DFT results

formula  space group  lab value  functional  remark  energy of formation [eV per atom]
CdHg₂S₃  P3m1, trigonal  -  DFT (LDA)  doubtful: it includes the strain energy of another functional's geometry  -0.40
Pb₂ZrTiO₆  I4mm, tetragonal  -  rSCAN  -  -2.69
ThCoAu  P6₃/mmc, hexagonal  -  DFT (PBEsol)  -  -0.29
VPt₃  Pm3̄m, cubic  VPt3 (I4/mmm): formation enthalpy = -110 kJ/mol (direct synthesis calorimetry at 1473 K)  DFT (PBE)  -  -0.43